Computed values

At the BLYP level, NaCuS [P63/mmc] shows a computed band-gap energy of 0.7 eV.
According to PBEsol, ScRhGe [P-62m] has a volume per atom of 16 Å³/atom.
At the PBEsol level, Pb3Si4C2Ge5 [R3m] (on the lattice of Sn3Si4C2Ge5) shows a N(E) within ~0.4 eV of EF of 0.214 states/eV per atom.
At the PBEsol level, Ca6NAsBi2 [Fm-3m] shows a directional harmonic mean hole mass ⟨1/mh*⟩⁻¹ of 0.083 m_e.
At the r2SCAN0 level, CH7Ga3O [P-1] (-1.2% biaxial strain in the (010) plane) shows a computed band-gap energy of 4.6 eV.
According to HSE06, B2 PdAl (+0.5% uniaxial strain along [111]) has a volume per atom of 14 Å³/atom.
According to GLLB-SC, LiAg2TaSe4 [I-4] (-1.5% uniaxial strain along [100]) (remark: doubtful) has a conduction-band effective mass of 0.70 m_e.
At the PBEsol+D3(BJ) level, KAlSe2 [I4/mcm] (remark: without LO-TO splitting) shows a highest phonon wavenumber at q = 0 (without LO–TO splitting) of 412 cm^-1.
According to r2SCAN, BaSrPdAg3Ga4 [I212121] (+1.5% uniaxial strain along [001]) has an a of 6.362 Å, a lattice constant b of 6.412 Å, a lattice parameter c of 21.80 Å, a density of 6.976 g/cm^3, an average distance from each atom to its closest neighbor of 2.780 Å and a minimum distance from Pd to its nearest neighbors of 2.576 Å.
At the WC level, Ta2Nb4As3Bi3 [Cm] shows a N(E) within ~0.4 eV of EF of 0.443 states/eV per atom.
According to LDA, Ge2SeTe [Cm] has an E_f of -0.1 eV per atom.
At the SevenNet-l3i5 (machine-learned potential) level, Cr2FeCo9N3 [P-3m1] shows a C44 of 60.58 GPa, a ν_VRH of 0.348, a longitudinal wave velocity of the polycrystalline aggregate of 5.613 km/s, a polycrystalline transverse sound velocity of 2.712 km/s and a Debye temperature ΘD from the average sound velocity of 416.7 K.
At the MACE-MPA-0 (machine-learned potential) level, TaAsS [P4/nmm] shows a volume per atom of 16 Å³/atom.
At the MEAM (force field) level, Mn5Ni [Amm2] (+1% uniaxial strain along [010]) shows a strain-induced change in total energy of 0.494 meV per atom and a σ (uniaxial, tension positive) of 1.282 GPa.
According to r2SCAN, CoPtPdSi3 [P4mm] has a volume per atom of 13 Å³/atom.
At the evGW0@PBEsol level, C7H6Bi2 [P21] shows a computed lowest direct bandgap of 2.628 eV.
At the TPSS level, MgZn2Se3 [P-3m1] (remark: doubtful: it includes the strain energy of another functional's geometry) shows an E_f of -0.7 eV per atom.
At the PBEsol level, CeNiAlGa3 [Cmcm] (on the lattice of CeNiAlSi3) shows an average distance from each atom to its closest neighbor of 2.497 Å and an average distance from the Ga site to its first coordination shell of 2.731 Å.
According to r2SCAN+SOC, double perovskite Ba2FeMoO6 has a N(E) within ~0.2 eV of EF of 0.183 states/eV per atom, a highest spin magnetic moment among all atomic sites of 3.889 μB and a highest atom-resolved orbital moment mL in absolute value of 0.045 μB. Experimentally, Ba2FeMoO6 (Fm-3m) has an ordered moment of 4.1 μB (for Fe, 10 K, neutron powder diffraction).
At the PBEsol level, Ti12HfIn3 [Imm2] (at 3 GPa) shows a volume per atom of 17 Å³/atom.
At the PBEsol level, Ba3S [Cmme] shows a N(E) within ~0.2 eV of EF of 0.906 states/eV per atom.
At the PBEsol+SOC level, BaGe2 [P6/mmm] shows a N(E) within ~0.2 eV of EF of 0.520 states/eV per atom.
At the PBEsol level, ZnSb2SeSCl2 [Cm] (remark: doubtful) shows a static dielectric constant κ of 22.
At the r2SCAN+D3(BJ) level, tetragonal perovskite SrSnO3 (+3% biaxial strain in the (001) plane) shows a volume per atom of 14 Å³/atom. In experiments on unstrained SrSnO3 (Pnma), the volume is 13.13 Å³/atom (diffraction).
According to HSEsol, Hf2TiMo9 [Immm] has a volume per atom of 16 Å³/atom.
At the rVV10 level, LaCoGe [P4/nmm] (-1.5% biaxial strain in the (001) plane) shows a mean in-plane normal stress in the tension-positive convention of -1.908 GPa.
According to SG4, Nb2Ta2S5Se3 [P3m1] (at 3 GPa) has a N(E) within ~0.4 eV of EF of 0.490 states/eV per atom.
At the r2SCAN level, Ag2MgSnSTe3 [Cc] shows an E_f of -0.4 eV per atom.
According to r2SCAN, La2GaTe [R-3m] has a longitudinal wave velocity of the polycrystalline aggregate of 3.691 km/s, a polycrystalline transverse sound velocity of 1.923 km/s and a Debye temperature ΘD from the average sound velocity of 199.7 K.
According to LDA, TiGaBr6 [R-3] has a C33 of 74.75 GPa, a C44 of 27.91 GPa, a ν_VRH of 0.232, a longitudinal wave velocity of the polycrystalline aggregate of 3.689 km/s, a polycrystalline transverse sound velocity of 2.178 km/s and a Debye temperature ΘD from the average sound velocity of 246.6 K.
According to r2SCAN, NaTaF6 [P42/mcm] has an a of 4.892 Å, a lattice parameter c of 9.143 Å, a density of 4.826 g/cm^3 and an average distance from each atom to its closest neighbor of 1.957 Å.
According to BLYP, Ba3As2S8 [P-3m1] (+1.5% biaxial strain in the (0001) plane) has a conduction-band effective mass of 0.42 m_e.